Simulation summary

Formula & Symmetry & Case & Method & Remark & Result & experiment \\
\hline
portlandite slaked lime & - & - & SCAN & without LO-TO splitting & highest zone-center phonon frequency 3778 cm-1 & highest zone-centre phonon 3640 cm⁻¹ (portlandite, powder, FTIR transmittance in KBr pellet) \\
c-silicon & - & - & BLYP & - & bulk modulus 78 GPa & bulk modulus 99 GPa (experimental reference value) \\
BaSi2O5 (barium disilicate) & Pnma, No. 62 & - & DFT-PBE & of the electrons alone, at long wavelengths & refractive index 1.65; birefringence 0.0303 & refractive index 1.617 (sanbornite (β, orthorhombic), at 589 nm, single value for biaxial crystal) \\
CaCuP2O7 & P21/c, No. 14 & - & revPBE & - & electronic permittivity 3.49 & - \\
Ta4AlC3 & P63/mmc, No. 194 & - & DFT-PBEsol & the same as without the splitting, since it is a metal in PBEsol & highest phonon at Γ with LO-TO splitting 726 cm⁻¹ & - \\
GaV4S8 & F-43m & - & B3LYP & - & net magnetic moment 0.5 μB/atom & saturation moment per atom 0.062 μB \\
chalcopyrite silver aluminium selenide & - & at the r2SCAN geometry & DD-r2SCANH with spin-orbit coupling & - & calculated band gap 2.7 eV & band gap 2.55 eV (chalcopyrite) \\
vysotskite (palladium sulfide) & P42/m, No. 84 & - & DFT-HSE06 & - & lattice constant a 6.452 Å; lattice constant c 6.618 Å & a = 6.429, c = 6.608 Å (diffraction) \\
inyoite (CaB3O3(OH)5·4H2O) & - & - & DFT-r2SCAN & - & formation energy -1.6 eV/atom & - \\
1T-TiSe2 & P-3m1 & - & DFT-r2SCAN & - & volume 23 Å³/atom & volume 21.60 Å³/atom (diffraction) \\
RbOs2O6 & Fd-3m, No. 227 & - & HSE06+D3 & - & formation energy -1.1 eV/atom & - \\
perovskite KCuF3 & I4/mcm & - & DFT-PBE & without LO-TO splitting & highest zone-center phonon frequency 459 cm-1 & - \\